B2 NiAl in Pm-3m / EAM (force field) / V/N 13.3 Å³ per atom; vs expt.: volume = 11.96 Å³/atom (diffraction)
ZnCu in Pmma / DFT-PBEsol / V/N 12.3 Å³ per atom; vs expt.: ZnCu (Pm-3m): volume = 12.77 Å³/atom (diffraction)
L12 Zr3Al, under 8 GPa pressure / PET-MAD-S 1.6 (machine-learned potential) / V/N 19.5 Å³ per atom; vs expt.: Zr3Al (Pm-3m) at ambient pressure: volume = 21.18 Å³/atom (diffraction)
low cristobalite (SiO2) / non-SCC DFTB (tight binding) / V/N 13.5 Å³ per atom; vs expt.: volume = 14.27 Å³/atom (296 K, diffraction)
GaN, (0001) in-plane biaxial strain of -1.5% / GFN1-xTB (tight binding) / V/N 12.7 Å³ per atom; vs expt.: unstrained GaN (P63mc): volume = 11.52 Å³/atom (diffraction)
Ru, under 9 GPa pressure / DFT (r2SCAN) / V/N 13.2 Å³ per atom; vs expt.: Ru (P63/mmc) at ambient pressure: volume = 13.57 Å³/atom (diffraction)
Au, under 4 GPa pressure / DFT-PBE / V/N 17.8 Å³ per atom; vs expt.: Au (Fm-3m) at ambient pressure: volume = 16.88 Å³/atom (293 K, diffraction)
TaNb2CN2 in P-6m2 / PET-MAD-S 1.6 (machine-learned potential) / V/N 11.1 Å³ per atom
cubic Laves phase SrRh2 / DFT-PBE / V/N 19.4 Å³ per atom
zinc-blende ZnS, under 3 GPa pressure / PET-OMAD-S+D3(BJ) (machine-learned potential) / V/N 18.1 Å³ per atom; vs expt.: ZnS (F-43m) at ambient pressure: volume = 20.51 Å³/atom (diffraction)
AlBP2 in P3m1, +3% axial strain in the [1-100] direction / DFT (LDA) / V/N 15.8 Å³ per atom
Al2AsSb in P-4m2, (001) in-plane biaxial strain of +1% / PBEsol+SOC / V/N 26.3 Å³ per atom